Calculated properties

DFT (r2SCAN) gives PtPd (Imma) an energy relative to the R-3m order of 5.377 meV/atom. MACE-MPA-0 (machine-learned potential) gives NaLiV2Se4 (P2/m) a formation energy of -0.87 eV per atom. DFT (r2SCAN) predicts that MgZnSiO4 (C2/m) (-1% uniaxial strain along [010]) has a volume of 10.5 Å³ per atom. DFT-PBEsol gives ordered Ga0.75Al0.25Sb (Cm) a density of 5.235 g/cm³, a mean distance to the nearest neighbour of 2.645 Å, a lattice constant a of 16.07 Å, a lattice constant b of 4.318 Å, a lattice constant c of 7.470 Å and a β of the conventional cell of 117.7 °. PET-OMat-S (machine-learned potential) predicts that LaYAl2O6 (R32) ((0001) in-plane biaxial strain of -2.4%) has a volume of 10.4 Å³ per atom. MACE-MPA-0 (machine-learned potential) gives GdGaGe (P-6m2) an elastic constant C44 of 65.19 GPa, a Poisson's ratio (Hill average) of 0.251, a longitudinal speed of sound in a polycrystal of 4.189 km/s, a transverse speed of sound in a polycrystal of 2.417 km/s and an elastic Debye temperature of 288.6 K. DFT-PBEsol gives Co3Pt (Pm-3m) (at a pressure of 20 GPa) a lowest optical phonon at the zone centre (negative if imaginary) of 149.6 cm⁻¹. DFT (r2SCAN) gives Sr3Hf2NbO9 (P4/mmm) a formation energy of -3.51 eV per atom. SCAN gives LaCo2GeSi (I4mm) (remark: doubtful: it includes the strain energy of another functional's geometry) a formation energy of -0.62 eV per atom. DFT-PBE predicts that B4 zinc monoxide has a volume of 12.4 Å³ per atom. In experiments on it, the volume is 11.80 Å³/atom (diffraction). DFT-PBEsol gives SnWO5 (I4mm) (at a pressure of 6 GPa) a volume of 17.7 Å³ per atom. DFT (LDA) gives MnNiGa2 (Fm-3m) (remark: doubtful) a density of states within about 0.2 eV of the Fermi level of 0.607 states/eV per atom. DFT-PBE predicts that Zr2Nb3C2N3 (I4mm) ((100) in-plane biaxial strain of -3%) has a density of states within about 0.2 eV of the Fermi level of 0.400 states/eV per atom, an energy relative to the unstrained cell of 34.52 meV/atom and a mean in-plane stress, positive in tension of -16.72 GPa. DFT-PBE gives CuWO4 (P-1) a largest spin moment on one atom of 0.610 μB. In experiments on CuWO4 (P-1), the ordered moment is 0.67 μB (for Cu). MACE-MPA-0 (machine-learned potential) predicts that InYO3 (P3m1) has a formation energy of -2.60 eV per atom. MACE-MPA-0 (machine-learned potential) gives theta-aluminum(III) oxide (-1.2% uniaxial strain parallel to [001]) a volume of 9.6 Å³ per atom. Experimentally, unstrained Al2O3 (C2/m) has a volume of 9.37 Å³/atom (diffraction). PBE+D3(BJ) predicts that GaBNP (R3m) (remark: doubtful) has a mean electronic relative permittivity of 7.862. DFT-PBE predicts that Ta2NbN3 (P-6) ((10-10) in-plane biaxial strain of -1.5%) has an energy relative to the unstrained cell of 10.10 meV/atom and a mean in-plane stress, positive in tension of -9.332 GPa. DFT-PBEsol gives Mg2GeSiO6 (R3) (-2% biaxial strain in the (0001) plane) a lattice constant a of 4.765 Å, a lattice constant c of 13.80 Å, a density of 4.504 g/cm³, a mean distance to the nearest neighbour of 1.835 Å, a shortest distance from Si to its first shell of neighbours of 1.759 Å and a longest distance from Si to its first shell of neighbours of 1.830 Å. HSE06@PBE gives ordered Mg0.5Zn0.5O (Pm) a calculated band gap of 3.44 eV. Experiment gives Mg0.5Zn0.5O (alloy) a band gap of 4.5 eV (film). PET-OMat-S (machine-learned potential) gives HfZr3CN3 (Amm2) (-2.4% uniaxial strain parallel to [001]) an energy relative to the unstrained cell of 10.61 meV/atom and a uniaxial stress, positive in tension of -12.13 GPa. PBE+U gives Tl2Mn3BiO8 (R-3m) a formation energy of -1.57 eV per atom. non-SCC DFTB (tight binding) gives orthorhombic tridymite (silicon(IV) oxide) (C222_1) a volume of 13.9 Å³ per atom. In the lab, it shows a volume of 15.08 Å³/atom (diffraction). PBE0+D3(BJ)-ATM predicts that an ultrathin sheet of In3Ga3Se2STe3 (remark: doubtful) has an ionization potential of 5.53 eV.